DFT results

Experiment gives FeSi (P213) a formation enthalpy of -76.9 kJ/mol (298 K). vdW-DF gives hexagonal FeSi in P6_3/mmc (initial structure: wurtzite) (remark: doubtful) an E_form of 0.3 eV/atom.

DFT-PBEsol gives hexagonal NbWCo6 in P-6m2 (+1.2% (0001) biaxial strain) a density of states N(E) averaged over approximately E_F ± 0.2 eV of 0.978 states/eV per atom, an E_strained − E_unstrained of 5.433 meV/atom and an average in-plane stress (tensile positive) of 6.487 GPa.

DFT (LDA) predicts that trigonal Sn2GeSeTe2 in P3m1 (+0.5% (0001) biaxial strain) (remark: doubtful: the gap is so narrow that the bands may be inverted) has a directional harmonic mean hole mass ⟨1/m_h*⟩⁻¹ of 0.155 m0.

DFT-PBEsol predicts that MgZnO2 in P3m1 (-1% biaxial strain in the (10-10) plane) has a lowest optical-branch frequency at the BZ center (negative for an imaginary mode) of 77.30 1/cm, a mean clamped-ion dielectric constant of 4.128 and a direction-averaged n(0) of 2.032.

PET-MAD-S 1.6 (machine-learned potential) gives cubic AgCu2Sn in Fm-3m (+1.5% (111) biaxial strain) a volume per atom of 16 Å³/atom.

DFT-PBEsol gives tetragonal ordered Hf0.5Ti0.5N in P4/mmm a lowest optical-branch frequency at the BZ center (negative for an imaginary mode) of 208.0 1/cm.

Experimentally, RbI (Fm-3m) has a highest zone-centre phonon of 76 cm⁻¹ (film, far-infrared transmission). DFT-r2SCAN predicts that B2 RbI (same cell size and shape as KI) (remark: without LO-TO splitting) has an ω_max(Γ) of 82 1/cm.

PBE+D3 gives α-SnO in P4/nmm a density of states N(E) averaged over approximately E_F ± 0.4 eV of 0.047 states/eV per atom.

DFT (LDA) gives hexagonal SnFe3Ge2 in P-6m2 (collinear AFM, moments changing sign from one (0001) plane to the next) (remark: doubtful: it includes the strain energy of another functional's geometry) an energy relative to the ferromagnetically initialized state of -16.95 meV per Fe atom.

DFT-PBEsol predicts that tetragonal ordered Cd0.5Zn0.5O in P-4m2 (-1% (100) biaxial strain) has an E_strained − E_unstrained of 1.472 meV/atom and an average in-plane stress (tensile positive) of -1.531 GPa.

PET-OMAD-S (machine-learned potential) predicts that CdZnTe2 in P3m1 has a lowest optical-branch frequency at the BZ center (negative for an imaginary mode) of 33.35 1/cm.

DFT-r2SCAN predicts that trigonal YAl2N3 in P-3m1 has a computed energy gap of 1.8 eV.

SevenNet-0 (machine-learned potential) gives orthorhombic TaNb5As2P4 in Imm2 (+1% uniaxial strain parallel to [001]) a volume per atom of 17 Å³/atom.

DFT-PBE predicts that tetragonal Na4AgTl3 in P-4m2 (remark: doubtful) has a density of states N(E) averaged over approximately E_F ± 0.2 eV of 0.403 states/eV per atom.

DFT-PBEsol gives rhombohedral SbNiO3 in R-3c a density of states N(E) averaged over approximately E_F ± 0.2 eV of 0.459 states/eV per atom.

MS2 gives monoclinic ordered Hf0.5Zr0.25Ti0.25O2 in Pm (+3% (001) biaxial strain) a computed minimum direct energy gap of 3.437 eV.